First-principles data

Br6Pb2Sn (No. 166), at 1 GPa by r2SCAN+rVV10 → calculated minimum direct band gap 2.442 eV
L12 FePt3 (No. 221) by r2SCAN meta-GGA (remark: not the ground state) → total magnetic moment per atom 1.19 Bohr magnetons per atom; vs lab value: Fe0.25Pt0.75 (alloy, Fm-3m): saturation moment per atom = 0.94 μB (4.2 K, magnetization)
Os2Si2Y (No. 139) by DFT-LDA → density of states N(E) averaged over approximately E_F ± 0.4 eV 0.569 states/eV per atom
AsCa5P7 (No. 8) by rev-vdW-DF2 (remark: doubtful: it includes the strain energy of another functional's geometry) → ΔH_f -0.96 eV atom⁻¹
AlB2-type B2Sc (No. 191), +1.6% biaxial strain in the (0001) plane by r2SCAN meta-GGA (remark: without LO-TO splitting) → ω_max(Γ) 734 cm⁻¹
Hg3Se2Te (No. 44) by optB88-vdW → V/N 33.2 Å³ per atom
TaVB4 (Immm) by r2SCAN meta-GGA → ΔH_f -0.72 eV atom⁻¹
CsI2Rb (No. 123) by GGA-PBEsol (remark: doubtful) → direction-averaged hole mass m_h (harmonic mean) 0.844 m₀
Ni3RhTa2 (No. 166) by GGA-PBEsol → G_Hill 115.2 GPa, modulus of elasticity (Hill average) 300.4 GPa, elastic modulus C11 428.2 GPa, elastic modulus C12 176.2 GPa, elastic modulus C13 181.1 GPa, elastic modulus C33 373.4 GPa
2H-S2Sn, +1.6% biaxial strain in the (10-10) plane, other dimensions held by BEEF-vdW (remark: without LO-TO splitting) → ω_max(Γ) 324 cm⁻¹; vs lab value: unstrained S2Sn (P-3m1): highest zone-centre phonon = 339 cm⁻¹ (single crystal, room-temperature far-infrared reflectivity)
Cl5CoFSn (No. 1), at 0.5 GPa by r2SCAN meta-GGA → maximum spin magnetic moment on a single atom 2.607 μB
Cd3SSe2TeZn (No. 38) by LC-ωPBE (remark: doubtful: it includes the strain energy of another functional's geometry) → excess enthalpy over a mechanical mixture of Amm2 Cd4SSe2Te and Amm2 Zn4SSe2Te 48.14 meV atom⁻¹
Cu7AgO4 (C2/m) by HSE06 hybrid DFT → calculated E_g 1.82 eV
Fe2GaZr (No. 225) by GGA-PBEsol → elastic modulus C12 135.7 GPa, elastic modulus C44 99.56 GPa, maximum spin magnetic moment on a single atom 0.518 μB, Poisson's ratio (Voigt–Reuss–Hill average) 0.293, longitudinal sound velocity v_l (polycrystalline) 5.998 km s⁻¹, speed of sound (shear waves, polycrystal) 3.245 km s⁻¹
Bi4S4Br2ICl (Fmm2) by HSE06+D3 → mean bond length at the Cl site for 2-fold coordination 2.761 angstrom
Cu2Ga2O5 (No. 160) by SevenNet-l3i5 (machine-learned potential) → bulk modulus B_0 166 GPa